DFT results

BaSrZrTiO6 (I-4) | r2SCAN meta-GGA (remark: doubtful) | average electron effective mass 0.70 m_0
Au₃CuSn₄ intermetallic (P3̄m1) | DFT (PBEsol) | unit-cell parameter a 4.278 Å | c 10.82 Å | D_calc 10.94 g/cm^3 | mean nearest-neighbour distance 2.720 Å | closest atom–atom distance 2.589 Å
indium gallium aluminum arsenide (InGaAlAs₃) (Imm2), (100) surface, 6.2 Å film | HSE06 hybrid DFT | IP 5.41 eV
(110)-oriented ordered Hf₀.₅Zr₀.₅C surface (P4/mmm), 9.2 Å film | DFT-LDA | mean nearest-neighbour distance 2.255 Å | slab thickness between the outermost nuclei 6.929 Å | closest atom–atom distance 2.192 Å
titanium molybdenum silicide (TiMoSi₂) (P2₁/m), (010) surface, 6.0 Å film | SevenNet-0 (machine-learned potential) | surface energy γ 1.62 J m-2
(111)-oriented cubic Ag₂O surface (Pn3̄m), 10.9 Å film | PBE+D3(BJ) | calculated Eg^dir 0.371 eV; vs expt.: bulk Ag2O (Pn-3m): band gap 1.2 eV (approximate value)
Al2AsBi (R3m), (11-20) surface, 8.6 Å film | DFT (PBE) | IP 4.69 eV
IrPtGeSi (Pm), under -1.5% of biaxial strain in the (001) plane (on the ordered crystal's own axes) | DFT-LDA | electronic density of states near the Fermi level (within about 0.4 eV) 0.185 states/eV per atom
Sn2S3Se (P3m1), Ti substituting for Sn (next to 6 S), under +1% of biaxial strain in the (0001) plane, 1 in 8 | SCAN (remark: doubtful: it includes the strain energy of another functional's geometry) | ΔE_sub -2.33 eV
ilmenite-type MgGeO3 (R-3), (0001) surface, 13.9 Å film | HSE06@PBE | calculated Eg^dir 5.404 eV; vs expt.: bulk MgGeO3 (Pbca): optical gap 5.68 eV (polycrystal, 295 K, diffuse reflectance)
PdNi intermetallic (P3̄m1) | MACE-MPA-0 (machine-learned potential) | C44 49.47 GPa
RhCoPtAl₃ intermetallic (Immm) | PET-OMat-S (machine-learned potential) | bulk modulus 181 GPa